Simulation summary

r²SCAN run on RuPdNi₂Ge₄ (Pm), +1.5% biaxial strain in the (001) plane finished: cell volume per atom = 14.6 Å³ per atom
SevenNet-0 (machine-learned potential) run on Hf2ZrTiO8 (Pmm2), at 10 GPa finished: cell volume per atom = 10.4 Å³ per atom
LDA run on In₂AlAs₂Sb (Imm2) finished: cell volume per atom = 27.4 Å³ per atom
r²SCAN run on Si₅C₄Ge (I4̄m2), +1.5% uniaxial strain along [001] finished: cell volume per atom = 12.0 Å³ per atom
PBE run on rock-salt SnTe (Fm-3m), +0.75% biaxial strain in the (0001) plane finished: cell volume per atom = 33.1 Å³ per atom [observed: unstrained SnTe (Fm-3m): volume 31.45 Å³/atom (diffraction)]
PET-OMAD-S+D3(BJ) (machine-learned potential) run on KLi6BiO6 (R-3m), +0.5% uniaxial strain along [1-100] finished: cell volume per atom = 10.2 Å³ per atom [observed: unstrained KLi6BiO6 (R-3m): volume 10.65 Å³/atom (293 K, diffraction)]
PBE run on PdCd₃ (Pm3̄m) finished: cell volume per atom = 19.1 Å³ per atom
PBE run on Bi₂GaInS₆ (P6̄m2) finished: cell volume per atom = 25.6 Å³ per atom